PET-OMat-S (machine-learned potential) run on hexagonal Cs3Cl2Br (P-6m2, hexagonal), +1.6% uniaxial strain parallel to [0001] finished: mean atomic volume = 46.5 Å³ per atom
DFT-PBEsol run on monoclinic Sn7C (Pm, monoclinic) finished: mean atomic volume = 28.9 Å³ per atom
DFT-HSE06 run on SrCu (I4/mmm) finished: mean atomic volume = 33.9 Å³ per atom
DFT-PBEsol run on orthorhombic GaTaO4 (Cmmm, orthorhombic) finished: mean atomic volume = 10.9 Å³ per atom
DFT-HSE06 run on tetragonal Sc5RuPd4 (P4/mmm, tetragonal) finished: mean atomic volume = 17.6 Å³ per atom
vdW-DF3-opt2 run on Nb11Mo (Cmmm) finished: mean atomic volume = 17.5 Å³ per atom
PET-OMat-S (machine-learned potential) run on trigonal InAl3N2P2 (P3m1, trigonal) finished: mean atomic volume = 16.3 Å³ per atom
DFT-r2SCAN run on orthorhombic Si5Ge4Sn (Imm2, orthorhombic), at 2 GPa finished: mean atomic volume = 21.9 Å³ per atom
DFT-HSE06 run on RhCoRu2Ni2 (Cm), at 4 GPa (remark: doubtful) finished: mean atomic volume = 12.5 Å³ per atom
SevenNet-l3i5 (machine-learned potential) run on tetragonal CdTaNi2 (P4/mmm, tetragonal) finished: mean atomic volume = 15.2 Å³ per atom
r2SCAN+rVV10 run on cubic Ni3AuSe (Pm-3m, cubic) finished: mean atomic volume = 15.6 Å³ per atom
DFT-r2SCAN run on PbSi5 (Fmm2), at 1 GPa finished: mean atomic volume = 23.8 Å³ per atom
r2SCAN+D3(BJ) run on monoclinic Ag2BiF8 (C2/m, monoclinic) finished: mean atomic volume = 15.0 Å³ per atom
MACE-MPA-0 (machine-learned potential) run on tetragonal CrCu2ZnN (P4/mmm, tetragonal), -3% isotropic strain within the (001) plane finished: mean atomic volume = 11.3 Å³ per atom
DFT-PBEsol run on InGaB4As6 (Cm), -2% uniaxial strain along [001] finished: mean atomic volume = 16.7 Å³ per atom
r2SCAN+D3(BJ) run on tetragonal Ti2SiBiTe2 (P-4m2, tetragonal) finished: mean atomic volume = 21.1 Å³ per atom
DFT-r2SCAN run on chalcopyrite CuGaSe2, -1.6% isotropic strain within the (110) plane finished: mean atomic volume = 21.4 Å³ per atom; vs experimental value: unstrained CuGaSe2 (I-42d): volume = 21.76 Å³/atom (293 K, diffraction)
DFT-r2SCAN run on orthorhombic Zr3Ni4Ge4 (Immm, orthorhombic) finished: mean atomic volume = 15.0 Å³ per atom
rev-vdW-DF2 run on monoclinic Nb2MoWSe8 (Pm, monoclinic), +1% isotropic strain within the (001) plane finished: mean atomic volume = 21.3 Å³ per atom
DFT-PBEsol run on hexagonal CaPtO3 (P6_3mc, hexagonal) finished: mean atomic volume = 14.1 Å³ per atom; vs experimental value: CaPtO3 (Cmcm): volume = 11.40 Å³/atom (diffraction)
MACE-MPA-0 (machine-learned potential) run on W3Co2Al3 (P-62m), +2.4% biaxial strain in the (11-20) plane finished: mean atomic volume = 14.4 Å³ per atom
BEEF-vdW run on orthorhombic Fe2NiSn3 (Cmmm, orthorhombic) finished: mean atomic volume = 18.1 Å³ per atom
DFT-HSE06 run on tetragonal La2Ni2SnSiAs2 (P4mm, tetragonal), -1% isotropic strain within the (001) plane finished: mean atomic volume = 21.3 Å³ per atom
DFT-HSE06 run on orthorhombic V6WFe (Amm2, orthorhombic), +1% isotropic strain within the (001) plane finished: mean atomic volume = 13.1 Å³ per atom